At the AM05 level, Li2HfWO6 (P4/m) shows a hole mass (harmonic mean over directions) of 1.814 m_e. At the PET-MAD-S 1.6 (machine-learned potential) level, PdPtSbNa (P3m1, trigonal) shows an elastic constant C44 of 29.37 GPa and a Poisson's ratio (Hill average) of 0.407. According to DFT (PBEsol), monoclinic HfO2 (P21/c, monoclinic) ((001) in-plane biaxial strain of -1.5%) has a lattice constant a of 5.023 Å, a lattice constant b of 5.097 Å, a lattice constant c of 5.337 Å, a density of 10.37 g/cm³, a mean distance to the nearest neighbour of 2.051 Å and a shortest distance from Hf to its first shell of neighbours of 2.016 Å. In the lab, HfO2 (P21/c) shows a = 5.117, b = 5.175, c = 5.291 Å (on the paper's own axes). In the lab, unstrained HfO2 (monoclinic, P21/c) shows a density of 10.3 g/cm³ (powder). At the DFT-LDA level, antifluorite Na2S ((001) biaxial strain, ε∥ = +1.6%, ε⊥ = 0) shows a lowest optical phonon at the zone centre (negative if imaginary) of 187.0 cm⁻¹. At the DFT (PBEsol) level, RhNi4 (R-3m, rhombohedral) shows an energy of formation of 0.06 eV/atom. According to DFT (PBEsol), Sr2HfTiO6 (Fm-3m, cubic) ((001) in-plane biaxial strain of +2.4%) has a volume of 13.2 Å³/atom. According to r2SCAN+D3(BJ), AlB7P8 (Pmm2, orthorhombic) has an energy of formation of 0.01 eV/atom. According to RPBE, VCo3N (Pm-3m) (+1% biaxial strain in the (001) plane) has a net moment of 0.98 μB/atom. At the DFT (PBEsol) level, ordered In0.5Ga0.5As (P3m1, trigonal) ((11-20) in-plane biaxial strain of +1.5%) shows a lowest optical phonon at the zone centre (negative if imaginary) of 45.47 cm⁻¹. At the DFT (PBE) level, PdNi2 (Immm, orthorhombic) (uniaxial strain ∥ [001]: +1.5%) (remark: doubtful) shows a mean transverse strain of -0.568 %. At the PET-OMat-S (machine-learned potential) level, Ti5ZrN6 (P-3m1, trigonal) shows an energy of formation of -1.76 eV/atom. At the HSE06@PBE level, InAl2P3 (Cm, monoclinic) shows a computed smallest direct gap of 2.568 eV. At the DFT-LDA level, Ru2NiCu (Cm, monoclinic) shows a mean distance from the Ru site to its 12 nearest neighbours of 2.575 Å. At the DFT (PBE) level, ordered Sc0.5In0.5N (R-3m, rhombohedral) shows a shear modulus (Hill average) of 100.6 GPa, a Young's modulus (Hill average) of 254.2 GPa, an elastic constant C11 of 355.9 GPa, an elastic constant C12 of 103.2 GPa and an elastic constant C13 of 88.84 GPa. At the DFT (PBE) level, MgCr2O4 (Fd-3m) (remark: not the ground state) shows a largest spin moment on one atom of 2.822 μB. In the lab, it shows an ordered moment of 2.2 μB (spinel, for Cr). At the vdW-DF-cx level, AuGaTe2 (C2/m, monoclinic) shows a density of states within about 0.2 eV of the Fermi level of 0.499 states/eV per atom and a mean Fermi velocity of 8.328 10⁵ m/s. According to DFT (PBE), CuNiSeTe (R3m) has a density of states within about 0.2 eV of the Fermi level of 0.601 states/eV per atom and a mean Fermi velocity of 5.503 10⁵ m/s. At the vdW-DF-C09 level, SnPbO2 (Cmc21, orthorhombic) ((001) in-plane biaxial strain of +4.5%) shows a volume of 18.2 Å³/atom. According to DFT-LDA, Nb2C (P-3m1, trigonal) has a computed band gap of 0.00 eV. Experimentally, NbC0.5 (alloy, orthorhombic) has a band gap of 0 eV (a metal, no gap). At the DFT (PBEsol) level, an atomically thin sheet of Hf2ZrS6 (ε_biax = +0.75% in plane) shows an electron affinity of 5.24 eV. According to DFT (r2SCAN), willemite-II Si3N4 (external pressure of 15 GPa) has a computed band gap of 4.85 eV. In experiments on Si3N4 (amorphous) at ambient pressure, the band gap is 5.0 eV (approximate value). At the HSEsol level, HfVTi2O8 (Cmm2) (+1% biaxial strain in the (100) plane) shows a largest spin moment on one atom of 0.978 μB. According to DFT (PBEsol), Cs2PbGeI6 (Fm-3m, cubic) (remark: doubtful) has a mean electronic relative permittivity of 8.102 and a long-wavelength refractive index (mean over directions) of 2.846. According to DFT (PBEsol), NiAlF5 (C2/m, monoclinic) ((001) biaxial strain, ε∥ = +1.6%, ε⊥ = 0) has a mean distance to the nearest neighbour of 1.823 Å, a shortest distance from Al to its first shell of neighbours of 1.778 Å and a longest distance from Al to its first shell of neighbours of 1.864 Å.